First-principles data

## orthorhombic ZrSn2 (Fddd)
optB86b-vdW results
density of electronic states g(E) within roughly 0.2 eV on either side of the Fermi level: 0.365 states/eV per atom

## trigonal KNaTeBr6 (P312)
DFT-LDA results
calculated smallest valence-to-conduction band gap at the same k-point: 2.429 eV

## trigonal FeCo4Ni (P3m1)
EAM (force field) results
Hill-averaged shear modulus GH: 60.00 GPa
E_Hill: 161.4 GPa
single-crystal elastic constant C11: 253.3 GPa
single-crystal elastic constant C12: 158.0 GPa
single-crystal elastic constant C13: 103.3 GPa
single-crystal elastic constant C33: 323.4 GPa

## Mg6CdZnO8 (P4/mmm)
GGA-PBEsol results
mean atomic volume: 10.0 Å³ per atom

## rhombohedral Ge3Si5 (R3m)
Tersoff (force field) results
remark: without LO-TO splitting
highest phonon wavenumber at q = 0 (without LO–TO splitting): 513 cm-1

## rhombohedral HgGa4P4Se (R3m), +1.5% (0001) biaxial strain, out-of-plane dimension fixed
HSE results
average distance from each atom to its closest neighbor: 2.403 Å
minimum distance from Hg to its nearest neighbors: 2.456 Å
longest Hg bond length in the first coordination shell: 2.679 Å

## Fr4CuBr3 (Cmmm)
BLYP+SOC results
mean atomic volume: 58.1 Å³ per atom

## CaV2O6 (C2/m), -0.5% uniaxial strain along [001]
r²SCAN results
static k value: 11.3
measured: unstrained CaV2O6 (C2/m): static permittivity = 10.2 (powder, microwave dielectric measurement)

## rhombohedral Mg2HgZn2Te5 (R3m)
HSE results
calculated smallest valence-to-conduction band gap at the same k-point: 1.477 eV

## cubic MgRuCoSi (F-43m)
GGA-PBEsol results
mean atomic volume: 12.2 Å³ per atom

## orthorhombic Sn2OFBr (Cmme), [010]–[001] shear strain: +3.6%
DSH results
calculated smallest valence-to-conduction band gap at the same k-point: 3.103 eV

## BaZnAsI (R-3m)
rVV10 results
compression modulus: 25 GPa

## tetragonal CdPb2SeTe2 (I-4m2)
DFT-LDA results
mean atomic volume: 38.2 Å³ per atom

## CaSnS2 (P4/nmm)
PET-OMAD-S (machine-learned potential) results
formation enthalpy: -1.33 eV per atom

## CaMn2As2 (P21/m)
HSE results
remark: doubtful: it relaxed to a cell whose proportions differ from the given one's by over 8%
magnetic moment: 2.00 μB/atom

## Ru2GeO (R3m)
WC results
formation enthalpy: -0.16 eV per atom